With HSE06+D3, we obtain for Mo2WSe6 in Cm (under 0.5 GPa) a mean atomic volume of 19.9 Å³/atom.
With DFT-PBEsol, we obtain for YZn2Al2 in Fmmm a mean atomic volume of 17.8 Å³/atom.
Calculations on Ga3AlPAs3 in Amm2 (+1.5% biaxial strain in the (001) plane) with MS-B86bl yield a mean atomic volume of 23.1 Å³/atom.
Calculations on PdMn8 in I4/mmm with PET-OMat-S (machine-learned potential) yield a mean atomic volume of 12.0 Å³/atom.
As measured, Al2O3 (C2/m) has a volume of 9.37 Å³/atom (diffraction). With DFT-r2SCAN, we obtain for theta-Al2O3 in C2/m a mean atomic volume of 9.4 Å³/atom.
Experiment gives Lu2Si2O7 (C2/m) a volume of 12.51 Å³/atom (293 K, diffraction). With DFT-r2SCAN, we obtain for Lu2Si2O7 in Fd-3m a mean atomic volume of 9.8 Å³/atom.
With MACE-MPA-0+D3(BJ) (machine-learned potential), we obtain for ordered BaSrTiTe3.5Se0.5 in P1 a mean atomic volume of 34.4 Å³/atom.
With BLYP, we obtain for MgAu2Al in P63/mmc a mean atomic volume of 19.2 Å³/atom.
With SOGGA, we obtain for Sr2MnSnO6 in I4/m a mean atomic volume of 12.0 Å³/atom.
Calculations on CdHg2Zn2Se5 in R3m with DFT-PBEsol yield a mean atomic volume of 26.0 Å³/atom.
With r²SCAN+SOC, we obtain for Sc2HfIn3 in P4/mmm a mean atomic volume of 21.8 Å³/atom.
Experimentally, Sr2GaTaO6 (I4/m) has a volume of 12.27 Å³/atom (298 K, diffraction). With DFT-r2SCAN, we obtain for Sr2GaTaO6 in C2/m a mean atomic volume of 12.3 Å³/atom.
With DFT-r2SCAN, we obtain for Sr3CaBr8 in I4/mmm (+1.5% uniaxial strain along [001]) a mean atomic volume of 33.3 Å³/atom.
Calculations on K2PdClBr3 in Amm2 with SCAN+rVV10 yield a mean atomic volume of 31.2 Å³/atom.
With PET-OMat-S (machine-learned potential), we obtain for ordered MgSe0.5Te0.5 in R-3m (ε_[1-100] = +1%, uniaxial) a mean atomic volume of 23.9 Å³/atom.
Calculations on CdPb3TeSSe2 in Amm2 with SevenNet-0 (machine-learned potential) yield a mean atomic volume of 30.0 Å³/atom.
Calculations on Ba2ZrNbO6 in Fm-3m (at 6 GPa) with optB88-vdW yield a mean atomic volume of 13.9 Å³/atom.
With DFT-HSE06, we obtain for hexagonal Mn3Ge in P63/mmc (ε_[0001] = -1.5%, uniaxial) a mean atomic volume of 16.4 Å³/atom.
Calculations on ordered RbMgP0.5Sb0.5 in P4mm with DFT-r2SCAN yield a mean atomic volume of 30.4 Å³/atom.
Experiment gives Ag (Fm-3m) a volume of 17.06 Å³/atom (diffraction). Calculations on face-centered cubic Ag with SCAN yield a mean atomic volume of 17.0 Å³/atom.
Calculations on chalcopyrite ZnSnN2 ((001) in-plane biaxial strain of -1%) with DFT-HSE06 yield a mean atomic volume of 13.4 Å³/atom.
Calculations on Rb2CdF2Cl2 in I4/mmm with r²SCAN+D4 yield a mean atomic volume of 23.5 Å³/atom.
Experiment gives SrAg2Sn2 (I4/mmm) a volume of 25.58 Å³/atom (diffraction). Calculations on SrAg2Sn2 in I4/mmm with rev-vdW-DF2 yield a mean atomic volume of 26.6 Å³/atom.
With HSE06+D3, we obtain for 1T-HfSe2 in P-3m1 (ε_[1-100] = -1.6%, uniaxial) a mean atomic volume of 25.3 Å³/atom.